Simulation summary

According to PBEsol, the (100) surface of MoGe2 (space group Pnma) (9.5 Å film) has a mean nearest-neighbour distance of 2.572 Å, an extent of the slab's atomic coordinates along the surface normal of 8.441 Å and a minimum atomic pair distance r_min of 2.540 Å.

At the SCAN level, Au substituting for Pt in PtIn2 (space group Fm-3m) (1 in 8) shows an average DOS within approximately ±0.4 eV of the Fermi level of 0.395 states/eV per atom.

At the PET-MAD-S 1.6 (machine-learned potential) level, LiAgF4(0 0 1) surface (space group P2_1/c, #14) (8.1 Å film) shows a surface energy γ of 0.27 J m⁻².

Experiment gives LaGaO3 (Pnma) a volume of 11.78 Å³/atom (diffraction). At the MACE-MPA-0 (machine-learned potential) level, LaGaO3 (space group I4/mcm, #140) shows a mean atomic volume of 12.1 Å³ per atom.

According to LDA, Zn2SeTe (space group R3m) has a ΔHf of -0.53 eV/atom.

At the PBEsol level, Al-site Pb in AlN (space group R3m, #160) (under +2.25% of biaxial strain in the (111) plane, 1 in 16) shows a total spin moment per cell of 0.967 μ_B and a largest atomic spin magnetic moment of 0.141 μ_B.

According to LDA, Ni(1 1 1) surface (9.9 Å film) has an average DOS within approximately ±0.2 eV of the Fermi level of 1.757 states/eV per atom, a spin polarisation of the electronic states near the Fermi level of -78.96 % and a largest atomic spin magnetic moment of 0.601 μ_B.

According to PBEsol, SrAl2Si2(10-11) surface (space group P-3m1, #164) (13.1 Å film) has an E_vac − EF of 4.17 eV.

At the PET-OMat-S (machine-learned potential) level, a neutral Ge-on-Sn antisite (site 2 of 2) in SnGe2 (space group P3m1, #156) (24-atom cell, Ge-rich) shows an E_form of 0.12 eV.

At the PBEsol level, a neutral As vacancy (next to 1 Al and 3 Ga) in CuPt-ordered Ga0.5Al0.5As (28-atom cell, from the pure elements) shows an E_form of 3.45 eV.

As measured, MgO (Fm-3m) has an ionisation energy of 9.1 eV (UPS). At the PBE level, the (110) surface of MgO (space group Fm-3m) (4.5 Å film) shows an ionization potential (IP) of 4.45 eV.

At the PBEsol level, Ni3Al4(0 0 1) surface (space group C2/m, #12) (13.5 Å film) shows an E_vac − EF of 4.45 eV.

According to PET-OMat-S (machine-learned potential), ordered ZnS0.6Se0.4 (space group R3m, #160) has a mean atomic volume of 21.5 Å³ per atom.

According to PBEsol, YSc4N5 (space group C2/m, #12) has a cell parameter a of 10.67 Å, a lattice constant b of 3.216 Å, a unit cell dimension c of 7.892 Å, a mass per unit volume of 4.773 g/cm³, a mean nearest-neighbour distance of 2.216 Å and a β (conventional cell) of 119.5 deg.

According to rigid-ion Morse (force field), ordered SrZr0.5Ti0.5O3 (space group P4/mmm, #123) has a mixing enthalpy with respect to Pm-3m SrTiO3 and Pm-3m SrZrO3 of 5.233 meV atom⁻¹.

At the PBE+D3(BJ) level, CsSeO4 (space group I4_1/amd, #141) (remark: doubtful: it includes the strain energy of another functional's geometry) shows a ΔHf of -0.89 eV/atom.

According to LDA, Cd2ZnS2Se(11-20) surface (space group P3m1, #156) (4.1 Å film) (remark: doubtful: it includes the strain energy of another functional's geometry) has a surface energy γ of 0.38 J m⁻².

At the LDA level, Al-site Pb (site 3 of 5) in ordered AlP0.4As0.6 (space group R3m, #160) (1 in 15) (remark: doubtful) shows a total spin moment per cell of 0.211 μ_B and a largest atomic spin magnetic moment of 0.046 μ_B.

At the HSE06@PBE level, InGaAlP3 (space group Cm, #8) shows a calculated smallest direct gap of 2.264 eV.

At the PBE level, RbKH2In2B2P4O18 (space group P1) shows a calculated electronic band gap of 4.05 eV.

At the rSCAN level, the (11-20) surface of HgZnSSe (space group P3m1) (10.1 Å film) shows an ionization potential (IP) of 5.93 eV.

At the rVV10 level, Al2B2P3N (space group P-6m2) shows a hole effective mass (harmonic mean over directions) of 0.972 m_0.

According to PET-MAD-S 1.6 (machine-learned potential), In3PAsSb (space group Cm) has a Debye temperature derived from elastic moduli of 228.6 K.

According to PBE+D3(BJ), a sheet of InSb3Se3Te3 (space group Cm) (2 layers) has an energy of cleavage of 0.45 J m⁻².